Calculated properties

According to r2SCANh, Rb$_2$In$_2$(Te$_4$O$_{10}$)(TeO$_3$)$_2$ (space group P$\bar{1}$, no. 2) has a calculated band gap of 4.27 eV.
At the HSE06+D3 level, Pb3Bi2S6 (space group Cmcm) shows a calculated band gap of 1.10 eV.
At the MS2 level, TiOBr (space group Pmmn, no. 59) shows a calculated band gap of 0.65 eV. As measured, TiOBr (Pmmn) has a band gap of 2.0 eV (single crystal, transmittance edge).
At the evGW0 level, rhombohedral Bi$_2$Te$_3$ (space group R$\bar{3}$m, no. 166) (structure relaxed with r2SCAN+rVV10) shows a calculated band gap of 0.90 eV. Measurements on it find a band gap of 0.13 eV (rhombohedral tetradymite, earlier experiments).
According to DD-r2SCANH with spin-orbit coupling, Ga$_2$Sn$_2$S$_5$ (space group Pna2$_1$, no. 33) (geometry optimized with r2SCAN) has a calculated band gap of 2.55 eV. Experimentally, Ga2Sn2S5 (orthorhombic) has a band gap of 2.14 eV.
According to vdW-DF3-opt2, K$_3$GdF$_6$ (space group P2$_1$/c, no. 14) has a calculated band gap of 4.59 eV.
According to r2SCAN0, LiGaSe2 (space group Pna21) has a calculated band gap of 4.25 eV. Experimentally, LiGaSe2 (Pna21) has a band gap of 3.66 eV (at 80 K, from the optical absorption edge, on a single crystal).
According to HSE06, beta-K3AlF6 (space group I4/m) has a calculated band gap of 8.67 eV.
At the DD-RSH-CAM with spin-orbit coupling level, SrGa$_2$S$_4$ (space group Fddd, no. 70) (geometry optimized with r2SCAN) shows a calculated band gap of 4.80 eV. Experimentally, it has a band gap of 4.4 eV (orthorhombic).
According to G0W0 from PBE, Nd$_3$Ga$_3$Ge$_2$O$_{10}$S$_3$ (space group P$\bar{6}$2c, no. 190) (geometry optimized with r2SCAN) (remark: 4f levels left out) has a calculated band gap of 5.00 eV.
According to HSE06+D3, Si$_2$ON$_2$ (space group Cmc2$_1$, no. 36) has a calculated band gap of 6.78 eV.
According to HSE06+D3, SbF$_3$ (space group Ama2, no. 40) has a calculated band gap of 5.74 eV. In experiments on it, the optical gap is 4.3 eV (UV-vis-NIR absorption edge).